Task: estimate the DFT-r2SCAN result for Nb₂MoCo (P4/mmm) (+1.2% uniaxial deformation along [001]) (remark: without LO-TO splitting).
Answer: highest-frequency Γ mode without LO–TO splitting 246 cm⁻¹

Task: estimate the DFT (LDA) result for CaAg₂In (Fm-3m).
Answer: mean density of states in a window of roughly ±0.2 eV centred on E_F 0.440 states/eV per atom and ⟨v_F⟩ 8.120 10⁵ m/s

Q: What does DFT-HSE06 give for IrNiCu (P3m1)?
A: The calculated bandgap is 0.00 eV.

Task: estimate the BEEF-vdW result for AcSCl (F-43m) (-0.5% (111) biaxial strain) (remark: without LO-TO splitting).
Answer: highest-frequency Γ mode without LO–TO splitting 216 cm⁻¹

Task: estimate the DFT-PBEsol result for Sr2Ca2Zn2BiAs3 (Cm).
Answer: E_f -0.92 eV per atom

Q: What does DFT-PBEsol give for CrRh₂Sn (I4/mmm) (-2% uniaxial deformation along [110])?
A: The mean density of states in a window of roughly ±0.4 eV centred on E_F is 0.544 states/eV per atom, the maximum zone-centre phonon frequency ω_max of the modelled cell is 264.8 cm⁻¹, the highest spin magnetic moment among all atomic sites is 2.634 μB, the strain-induced change in total energy is 4.812 meV atom⁻¹ and the σ_uniaxial (tensile > 0) is -5.565 GPa.

Task: estimate the DFT-PBEsol result for Sr2NF (Fd-3m).
Answer: bulk modulus B_0 62 GPa

Task: estimate the HSEsol result for rock-salt ScN (Fm-3m) (+3% uniaxial strain along [111]).
Answer: average volume per atom 11.4 Å³/atom
As measured, unstrained ScN (Fm-3m) has a volume of 11.46 Å³/atom (diffraction).